Computed values

Calculations on BiNbTe4 (Imma) with DFT (PBEsol) yield a V/N of 32.3 Å³ per atom.
With PET-OMAD-S (machine-learned potential), we obtain for GeSc2Se2Te2 (I-4m2) a V/N of 25.6 Å³ per atom.
Calculations on Pb2HfNbO6 (Fm-3m) with DFT (PBEsol) yield a V/N of 13.6 Å³ per atom.
Experimentally, unstrained SrRuO3 (Pnma) has a volume of 12.08 Å³/atom (diffraction). Calculations on SrRuO3 (monostrontium ruthenate) (I4/mcm) (under uniaxial strain of +1.2% in the [100] direction) with DFT (PBEsol) yield a V/N of 12.0 Å³ per atom.
Experimentally, SnTe (Fm-3m) has a volume of 31.55 Å³/atom (diffraction). With DFT (PBE), we obtain for rock-salt tin monotelluride (Fm-3m) a V/N of 32.6 Å³ per atom.
With MEAM (force field), we obtain for MnFe2Ni3 (P4/mmm) (biaxial ε∥ = +0.8%, (001) plane) a V/N of 11.7 Å³ per atom.
With PBE+U, we obtain for K2CoVF8 (Cmme) a V/N of 15.3 Å³ per atom.
Calculations on ordered In0.75Ga0.25N (P63mc) (biaxial ε∥ = +1%, (10-10) plane) with GFN1-xTB (tight binding) yield a V/N of 16.3 Å³ per atom.
Calculations on Li2FeCuO4 (I-4m2) (under uniaxial strain of -0.5% in the [001] direction) with DFT (PBEsol) yield a V/N of 8.4 Å³ per atom.
With PBEsol+D3, we obtain for ordered Cd0.5Hg0.5Te (P3m1) (under uniaxial strain of -3% in the [11-20] direction) a V/N of 32.4 Å³ per atom.
Calculations on ordered Sn0.75Si0.25 (R3m) with DFT (PBE) yield a V/N of 32.2 Å³ per atom.
Calculations on Ba3TiO5 (I4/mcm) with SevenNet-0 (machine-learned potential) yield a V/N of 18.4 Å³ per atom.
With DFT (PBE), we obtain for Fe7Co4Pt3 (P4/mmm) a V/N of 12.6 Å³ per atom.
As measured, W (Im-3m) has a volume of 15.85 Å³/atom (diffraction). Calculations on bcc wolfram with r2SCAN+rVV10 yield a V/N of 15.8 Å³ per atom.
With r2SCAN+D3(BJ), we obtain for InGa2Al3P6 (P31m) a V/N of 21.0 Å³ per atom.
Calculations on WTiSi2 (Pmm2) (biaxial ε∥ = +1%, (001) plane) with PET-MAD-S 1.6 (machine-learned potential) yield a V/N of 14.6 Å³ per atom.
Measurements on unstrained NbS (P63/mmc) find a volume of 15.42 Å³/atom (diffraction). With CHGNet 0.3.0 (machine-learned potential), we obtain for NiAs-type niobium(II) sulfide (P63/mmc) (biaxial ε∥ = +3%, (0001) plane) a V/N of 16.0 Å³ per atom.
With DFT (PBE), we obtain for Fe3BiO8 (R-3m) a V/N of 12.5 Å³ per atom.
With PET-OMat-S (machine-learned potential), we obtain for La2RhCuSb4 (P-4m2) a V/N of 25.4 Å³ per atom.
In experiments on ScBO3 (R-3c), the volume is 9.93 Å³/atom (diffraction). Calculations on ScBO3 (Pmmn) with MACE-MPA-0 (machine-learned potential) yield a V/N of 10.8 Å³ per atom.
With DFT (PBEsol), we obtain for TiNbAl2 (Cmmm) a V/N of 16.1 Å³ per atom.
In the lab, unstrained Si3N4 (P63/m) shows a volume of 10.42 Å³/atom (diffraction). With PET-OMat-S (machine-learned potential), we obtain for β-trisilicon tetranitride (P63/m) (under uniaxial strain of +1.5% in the [0001] direction) a V/N of 10.7 Å³ per atom.
Measurements on SnO (P4/nmm) find a volume of 17.46 Å³/atom (diffraction). Calculations on SnO (tin(II) oxide) (Fm-3m) with PET-OMat-S (machine-learned potential) yield a V/N of 16.8 Å³ per atom.
Calculations on In3CuSn (Cm) with DFT (PBE) yield a V/N of 24.2 Å³ per atom.
With DFT-LDA, we obtain for TlSe-type In0.5Ga0.5Se (biaxial ε∥ = -3%, (100) plane) a V/N of 23.0 Å³ per atom.
Experimentally, unstrained SnO2 (P42/mnm) has a volume of 11.91 Å³/atom (diffraction). Calculations on SnO2 (tin(IV) oxide) (P3121) (biaxial ε∥ = +1%, (10-10) plane) with DFT (PBE) yield a V/N of 18.6 Å³ per atom.
With GFN1-xTB (tight binding), we obtain for InGa3N3Sb (P3m1) (-2.4% biaxial strain in the (0001) plane) a V/N of 15.1 Å³ per atom.
Calculations on ordered Si0.5Ge0.5 (Pm) (under uniaxial strain of +0.8% in the [010] direction) with GFN1-xTB (tight binding) yield a V/N of 23.2 Å³ per atom.
With optB88-vdW, we obtain for W2SSe3 (P3m1) a V/N of 20.7 Å³ per atom.
Calculations on BaHfMoO6 (F-43m) with PET-MAD-S 1.6 (machine-learned potential) yield a V/N of 14.3 Å³ per atom.
Calculations on TaV3Si3Ge (Pm) with vdW-DF-cx yield a V/N of 14.1 Å³ per atom.
Measurements on MoP (P-6m2) find a volume of 14.35 Å³/atom (diffraction). Calculations on MoP (I41md) with DFT (PBEsol) yield a V/N of 14.2 Å³ per atom.